DFT results

Task: estimate the r2SCAN+U result for KNiO2 (P2_1/c, monoclinic).
Answer: computed minimum direct band gap 0.90 eV

Q: What does PBE give for Lu(CN2)Cl (Cccm)?
A: The computed minimum direct band gap is 3.65 eV.

Task: estimate the r2SCAN+U result for Rb2FeI3Br (P2, monoclinic).
Answer: computed minimum direct band gap 2.77 eV

Q: What does r2SCAN+rVV10 give for Ca3ScSb3 (R3c)?
A: The computed minimum direct band gap is 0.68 eV.

Task: estimate the r2SCAN+U+rVV10 result for CaMn2O4 (P2_1/m, monoclinic).
Answer: computed minimum direct band gap 1.73 eV

Q: What does PBE give for CsZn2AlS4 (Ima2)?
A: The computed minimum direct band gap is 3.24 eV.

Task: estimate the r2SCAN+rVV10 result for Pb2HgCl6 (P-62m, hexagonal).
Answer: computed minimum direct band gap 2.78 eV

Experiment gives YPtSb (F-43m) a band gap of 0.16 eV (high-temperature resistivity).
Task: estimate the HSE06 result for half-Heusler YPtSb.
Answer: computed minimum direct band gap 0.87 eV, mass per unit volume 9.53 g/cm^3 and energy relative to the most stable decomposition products -208 meV per atom